Calculated properties

VZr2HfS8 (P3m1)
functional: rev-vdW-DF2
computed E_gap: 0.00 eV

Sn3Mg2O5 (I-4m2), constrained to the Mg2Zn3O5 lattice
functional: PBE+D3(BJ)
computed E_gap: 0.00 eV

cubic perovskite potassium tin triiodide, constrained to the RbSnI3 lattice
functional: GW (G₀W₀@PBE)
computed E_gap: 0.86 eV

Bi2Sb4Se3Te6, two-dimensional crystal, biaxial strain ε∥ = +4%
functional: HSE06
computed E_gap: 0.68 eV

TiSi2TaC4 (P3m1)
functional: BLYP
computed E_gap: 0.00 eV

Ti2SiGeO8 (Imm2)
functional: HSE06
computed E_gap: 3.21 eV

WGe3O8 (C2)
functional: HSEsol
computed E_gap: 2.17 eV

SnGe2Se3 (Cm), shear strain of +3% between the [001] and [010] directions
functional: LAK
computed E_gap: 0.25 eV

LaScO3 (Pnma), on the lattice of LaLuO3
functional: HSE03
computed E_gap: 5.41 eV
lab value: unstrained LaScO3 (Pnma): band gap 6.0 eV (onset of optical conductivity)

ZrTi3O8 (P1), on the lattice of Hf3ZrO8
functional: HSEsol
computed E_gap: 3.97 eV

TiHfSi2 (P2_1/m), uniaxial [100] strain of -0.8%
functional: optB88-vdW
computed E_gap: 0.00 eV

CuAu-ordered Ga2PAs
functional: GW (G₀W₀@PBE)
computed E_gap: 1.66 eV
lab value: GaP0.5As0.5 (alloy, F-43m): band gap 2.05 eV

SnCdO2 (P4/nmm)
functional: HSEsol
computed E_gap: 1.51 eV

H4SnN2F2 (C2/m)
functional: r²SCAN+D3(BJ)
computed E_gap: 3.81 eV

CdHgS2 (P3m1), +1.5% biaxial strain in the (0001) plane
functional: GGA-PBEsol
remark: doubtful: the gap is so narrow that the bands may be crossed or inverted
computed E_gap: 0.14 eV

ZrSiC2 (P3m1)
functional: GGA-PBE
computed E_gap: 0.64 eV

Al4As3Sb (Cm), +1% biaxial strain in the (010) plane, other dimensions held
functional: HSE06@PBE
computed E_gap: 1.48 eV

SnHfPb2O6 (Pmm2)
functional: GGA-PBE
computed E_gap: 2.32 eV

HgMg3STe3 (Pmm2)
functional: B3LYP
computed E_gap: 2.32 eV

KLaTi2O6 (Fm-3m)
functional: B3LYP
computed E_gap: 3.62 eV

Ga3InSe3S (P3m1)
functional: GW (G₀W₀@PBEsol)
computed E_gap: 1.50 eV

NbW7 (P2/m)
functional: GGA-PBEsol
computed E_gap: 0.00 eV

ZrSi2O6 (C222), at p = 2 GPa
functional: GGA-PBEsol
computed E_gap: 5.09 eV

Al5P3As2 (R3m)
functional: r²SCAN
computed E_gap: 1.61 eV

NbWSe4 (P-6m2)
functional: GGA-PBE
computed E_gap: 0.00 eV

Ga5InN6 (P31m)
functional: SCAN
computed E_gap: 1.70 eV

Sn2CuAg (P3m1), constrained to the AgCuAl2 lattice
functional: PBE+D3
computed E_gap: 0.00 eV

Zn2HgCaS4 (P3m1)
functional: GGA-PBEsol
computed E_gap: 0.84 eV

Fe6Ru (C2/m), uniaxial [010] strain of +3%
functional: GGA-PBE
computed E_gap: 0.00 eV

Zn6STe5 (Cm)
functional: HSE06@PBE
computed E_gap: 1.57 eV

calcium disilicide (P-3m1), constrained to the BaSi2 lattice
functional: r²SCAN
computed E_gap: 0.00 eV
lab value: unstrained CaSi2 (3-layer polytype, R-3m): band gap 0 eV (metallic, no gap)

ZrHf4Se10 (P-3m1), under biaxial strain of -1.6% in the (0001) plane
functional: HSE06@PBE
computed E_gap: 0.94 eV